According to LDA, ordered Ge0.2Si0.8 (I4_1/amd, tetragonal) has a bulk elastic modulus of 93 GPa.
At the rev-vdW-DF2 level, Ga1 In2 S1 Se2 (P3m1, trigonal) shows a bulk elastic modulus of 28 GPa.
At the HSE06 level, Sc2OsCu (P4/mmm) shows a bulk elastic modulus of 110 GPa.
According to PBEsol, Au3 La4 Pb1 (Pmm2, orthorhombic) (on the lattice of La4Au3Ge) has a bulk elastic modulus of 85 GPa.
At the HSE06 level, C2 Ta1 V2 (Immm, orthorhombic) shows a bulk elastic modulus of 257 GPa.
At the BLYP level, cubic perovskite silver tantalate shows a bulk elastic modulus of 196 GPa.
According to PBEsol, P1 Ru6 Sn5 (Immm, orthorhombic) has a bulk elastic modulus of 201 GPa.
At the SevenNet-0 (machine-learned potential) level, Ba1 Ni4 O7 (P6_3/m, hexagonal) shows a bulk elastic modulus of 74 GPa.
According to MACE-MPA-0 (machine-learned potential), Ca3ZnO4 (Amm2) has a bulk elastic modulus of 66 GPa.
According to HSE06, La6 Se8 Y1 (Fm-3m, cubic) has a bulk elastic modulus of 64 GPa.
At the HSE06 level, RuNi3Al4 (P4/mmm) shows a bulk elastic modulus of 186 GPa.
At the EAM (force field) level, Al1 Co1 Pt1 (C2/m, monoclinic) shows a bulk elastic modulus of 187 GPa.
According to SevenNet-0+D3(BJ) (machine-learned potential), C10H2F2O2S2 (C2/c, monoclinic) has a bulk elastic modulus of 9 GPa.
According to PBEsol, Ga2 Li3 Ni3 (Pmmm, orthorhombic) has a bulk elastic modulus of 96 GPa.
According to PET-OMat-S (machine-learned potential), Ca2 Cu1 Ge2 (C2/m, monoclinic) has a bulk elastic modulus of 54 GPa.
At the HSE06 level, Mo5 Ta2 (C2/m, monoclinic) shows a bulk elastic modulus of 267 GPa.
At the PBEsol level, Ge7Sn (P-43m) shows a bulk elastic modulus of 63 GPa.
At the EAM (force field) level, Ag2 Al9 Cu4 (C2/m, monoclinic) shows a bulk elastic modulus of 109 GPa.
According to PET-MAD-S 1.6+D3(BJ) (machine-learned potential), Ag2 I6 Te1 (R-3, rhombohedral) has a bulk elastic modulus of 18 GPa.
At the PET-OMAD-S+D3(BJ) (machine-learned potential) level, AgCdGaTe3 (Cc) shows a bulk elastic modulus of 50 GPa.
According to PET-OMat-S (machine-learned potential), Ga1 Rh1 Zr4 (P4/mcc, tetragonal) has a bulk elastic modulus of 107 GPa.
At the r2SCAN level, Au3Cu (Pmmn) shows a bulk elastic modulus of 153 GPa.
Experimentally, Sr2IrO4 (I41/acd) has a bulk modulus of 162 GPa (20 K, synchrotron powder XRD in a diamond anvil cell with helium). At the SevenNet-l3i5 (machine-learned potential) level, Sr2IrO4 (distrontium iridium tetroxide) (I4/mmm, tetragonal) shows a bulk elastic modulus of 131 GPa.
According to PBEsol, Cr1 Mn2 Pt1 (Fm-3m, cubic) (on the lattice of CrMn2Co) (remark: doubtful) has a bulk elastic modulus of 343 GPa.
At the PET-MAD-S 1.6 (machine-learned potential) level, LuGe3 (Cmcm) shows a bulk elastic modulus of 79 GPa.
At the PET-OMat-S (machine-learned potential) level, Au1 Fe2 Mo1 N1 (P4/mmm, tetragonal) shows a bulk elastic modulus of 178 GPa.
According to GAM, ordered CuAl0.5Ga0.5O2 (R-3m, rhombohedral) has a bulk elastic modulus of 144 GPa.
At the r2SCAN level, gamma-lead tetragermanate shows a bulk elastic modulus of 119 GPa.
According to PET-MAD-S 1.6 (machine-learned potential), Al2 N2 Nb1 W3 (P3m1, trigonal) has a bulk elastic modulus of 223 GPa.
According to PET-MAD-S 1.6 (machine-learned potential), MgHg3S4 (R3m) has a bulk elastic modulus of 55 GPa.
According to PET-OMat-S (machine-learned potential), CoInNi4 (Pm) has a bulk elastic modulus of 159 GPa.
According to MACE-MPA-0 (machine-learned potential), Ge2 Si1 Sn3 (P3m1, trigonal) has a bulk elastic modulus of 50 GPa.